Calculated properties

Compound; Symmetry; Case; experimental value; Method; Remark; Result
zinc-blende GaN; F-43m; (110) surface, 14.6 Å film; -; DFT (r2SCAN); -; E_surf 2.0 J/m²
P; -; nanosheet, +0.8% in-plane biaxial strain; -; DFT (r2SCAN); -; CBM depth below vacuum 4.1 eV
CoMo; -; (101)-oriented slab, ~8 Å thick ({111} of the parent cubic lattice), outermost Co replaced by Rh; -; r²SCAN+SOC; -; work function Φ 5.2 eV
Pt3S2Se4; C2/m; -; -; PBE+D3(BJ); -; average distance from S to its 3 nearest neighbors 2.408 Å
cuprite (Cu2O); -; (111) slab, 4.9 Å thick layer; ionisation energy = 5.62 eV (cuprite, simple cubic, (111) face, 300 K, photoemission with 6 eV laser light); DFT (r2SCAN); -; E_vac − E_VBM 5.3 eV
ilmenite-type ZnSnO3; R-3; (0001) surface, 14.0 Å film; -; rigid-ion Morse (force field); -; E_surf 0.9 J/m²
MnBe2; P6_3/mmc; (10-10) slab, 7.1 Å thick layer; -; DFT (PBE); doubtful; average DOS within approximately ±0.2 eV of the Fermi level 0.791 states/eV per atom
NiFeSb; R3m; Ag substituting for Ni, 1 in 8; -; vdW-DF; doubtful; "cell spin magnetic moment 0.045 μ_B; maximum spin magnetic moment on a single atom 3.013 μ_B"
InSb; -; (100)-oriented slab, thickness ≈ 12 Å, As substituted for the outermost Sb; -; RPBE; -; work function Φ 4.1 eV
Ni4MgCa; F-43m; cadmium replacing magnesium (CdMg), 1 out of 4; -; DFT (PBEsol); -; "a-axis length 6.912 Å; average bond length at the dopant site (16 nearest neighbors) 2.898 Å; relative change in mean atomic volume 0.243 %"
HfTiS2Se2; Pm; -; -; PET-OMat-S (machine-learned potential); doubtful: it includes the strain energy of another functional's geometry; enthalpy of formation -1.3 eV/atom
SnHfS4; P2/m; nanosheet, 1L; -; PBE+D3(BJ); -; computed min. direct gap 1.032 eV